wurtzite CSi, uniaxially strained by -1.5% along [0001] by GFN1-xTB (tight binding) → volume per atom 11.2 Å³ per atom; vs observed: unstrained CSi (P63mc): volume 10.34 Å³/atom (diffraction)
GeN₄O₂Ti₃ (P1) by r2SCAN → average distance from Ti to its 4 nearest neighbors 1.886 angstrom
Y4Al3GaO12 (P-1) by MACE-MPA-0+D3(BJ) (machine-learned potential) → K0 193 GPa
AsBa₂PS₆ (R3), same cell size and shape as Ca₂AsPS₆ by rVV10 → calculated bandgap 1.08 eV
S₂SeTe₂Zn₅ (Cm) by PBEsol → average electron effective mass 0.11 m_0
Ti-Pt-Pd-Zn compound TiPtPdZn (I-4m2) by PET-OMat-S (machine-learned potential) (remark: without LO-TO splitting) → highest Γ-point phonon frequency 231 cm^-1
silver tin hydride Ag₂SnH₆ (P-3m1) by OFR2 → volume per atom 13.1 Å³ per atom
ScAsO4 (Cmmm) by GW (G0W0 from r2SCAN) → calculated bandgap 3.04 eV
CSiSn (Imm2), same cell size and shape as GeSiC by PET-OMat-S (machine-learned potential) (remark: without LO-TO splitting) → highest Γ-point phonon frequency 756 cm^-1
AsGa₂InNSb (Cm) by HSEsol+SOC → calculated bandgap 0.00 eV
Pt-Ag compound PtAg (P-3m1) by PBEsol+SOC (remark: doubtful: it includes the strain energy of another functional's geometry) → formation enthalpy 0.02 eV per atom
B35 FeGe by TM → density of states within about 0.2 eV of the Fermi energy 0.666 states/eV per atom, DOS spin polarization near EF -41.06 %, max. atomic spin moment ms 1.467 Bohr magnetons; vs observed: ordered moment 1.7 μB (hexagonal, for Fe, neutron diffraction)